{"compound": "HfTaSnS6", "space_group": "P3m1", "method": "HSE06+D3(BJ)", "calculated energy gap [eV]": 0.00}
{"compound": "L11 PtCu", "space_group": "R-3m", "system": "-1.5% uniaxial strain along [11-20], other dimensions held", "method": "rMGGAC", "calculated energy gap [eV]": 0.00}
{"compound": "In₂TaNbO₈ (indium tantalum niobium oxide)", "space_group": "P2", "method": "mBJ", "median optical transition energy E_med [eV]": 8.864}
{"compound": "Rb₂LiCdF₆ (rubidium lithium cadmium fluoride)", "space_group": "Fm-3m", "method": "PBEsol", "near-Fermi-level density of states (DOS, window half-width ≈ 0.2 eV) [states/eV per atom]": 0.741}
{"compound": "Co₃GaAl₂ intermetallic", "space_group": "I4/mmm", "system": "I4/mmm ordering, 67% unlike pairs", "method": "r²SCAN", "formation energy per atom [eV atom⁻¹]": -0.45}
{"compound": "In₅B₂P₅As₂", "space_group": "Imm2", "method": "MACE-MPA-0 (machine-learned potential)", "cell volume per atom [Å^3/atom]": 22.7}
{"compound": "ordered GeTe₀.₅S₁.₅", "space_group": "C2", "system": "uniaxial strain ∥ [010]: -1%", "method": "HSEsol", "absorption edge at α = 10 μm⁻¹ [eV]": 3.068, "reflectivity at 589 nm [%]": 21.38, "real refractive index (589 nm)": 2.720, "imaginary part of the refractive index at 589 nm": 0.000, "real refractive index (193 nm)": 2.043, "imaginary part of the refractive index at 193 nm": 1.889}
{"compound": "Nb₃VCr₂Co₂ intermetallic", "space_group": "Pmm2", "method": "r²SCAN", "mass density [g/cc]": 8.343, "mean NN distance [Å]": 2.551}
{"compound": "alpha-cristobalite silicon(IV) oxide", "space_group": "P4₁2₁2", "method": "PBEsol", "cell volume per atom [Å^3/atom]": 14.9, "experimental value": "volume = 14.27 Å³/atom (diffraction)"}
{"compound": "Pb5SO8", "space_group": "P21/c", "system": "+1% biaxial strain in the (001) plane", "method": "PBEsol", "strain energy [meV per atom]": 0.600, "half-trace of the in-plane stress tensor (compression negative) [GPa]": 0.522}
{"compound": "SnTiVN₄ (tin titanium vanadium nitride)", "space_group": "Cmc2₁", "method": "PBEsol", "cell volume per atom [Å^3/atom]": 10.1}
{"compound": "Hf₂Ge (hafnium germanide)", "space_group": "I4/mcm", "system": "uniaxial strain ∥ [001]: +1%", "method": "r²SCAN", "calculated energy gap [eV]": 0.00, "experimental value": "unstrained Hf2Ge (I4/mcm): band gap = 0 eV (metallic, no gap)"}
{"compound": "In₂STe₂", "space_group": "Imm2", "method": "TPSS", "cell volume per atom [Å^3/atom]": 34.7}
{"compound": "HfTa₄C₃N", "space_group": "Cm", "system": "uniaxial strain ∥ [100]: +0.5%", "method": "LDA", "near-Fermi-level density of states (DOS, window half-width ≈ 0.2 eV) [states/eV per atom]": 0.431}
{"compound": "Sc₄ZrAu intermetallic", "space_group": "P4/mmm", "method": "PBEsol", "cell volume per atom [Å^3/atom]": 22.0}
{"compound": "CaCo₃SiGe₃O₁₂", "space_group": "R-3", "method": "MS1", "largest local magnetic moment (spin contribution) [μB]": 2.705}
{"compound": "Ca₂LaYCu₂Se₆", "space_group": "Pm", "method": "HSE06", "mean distance between the yttrium site and the 6 closest atoms [Å]": 2.869}
{"compound": "La3CuN3", "space_group": "P4/mmm", "method": "vdW-DF2", "elastic stiffness coefficient c33 [GPa]": 212.0, "elastic stiffness coefficient c44 [GPa]": 41.82, "ν_VRH": 0.278, "vL (polycrystal) [km s⁻¹]": 5.128, "aggregate shear-wave velocity VS [km s⁻¹]": 2.845, "θD^el [K]": 353.3}
{"compound": "stannite-type CuMn2InSe4", "space_group": "I-42m", "method": "SevenNet-0 (machine-learned potential)", "cell volume per atom [Å^3/atom]": 25.6}
{"compound": "VTa₂Se₄ (vanadium tantalum selenide)", "space_group": "C2/m", "method": "PBEsol", "calculated energy gap [eV]": 0.00}
{"compound": "Mn₂Fe₂Ge₂N", "space_group": "C2/m", "method": "MACE-MPA-0 (machine-learned potential)", "VRH shear modulus G [GPa]": 50.69, "E_VRH [GPa]": 129.2, "ν_VRH": 0.275, "vL (polycrystal) [km s⁻¹]": 4.561, "aggregate shear-wave velocity VS [km s⁻¹]": 2.541, "θD^el [K]": 373.1}
{"compound": "LiTaS₃ (lithium tantalum sulfide)", "space_group": "Pnma", "system": "+3% biaxial strain parallel to (010)", "method": "r²SCAN", "longest Li bond length in the first coordination shell [Å]": 2.581}
{"compound": "Co₄PdNi intermetallic", "space_group": "Cm", "method": "MACE-MPA-0 (machine-learned potential)", "formation energy per atom [eV atom⁻¹]": 0.06}
{"compound": "C₁₄H₁₂Cl₆Si₂", "space_group": "P-1", "system": "under an applied pressure of 1.5 GPa", "method": "HSE06+D3", "calculated energy gap [eV]": 5.13}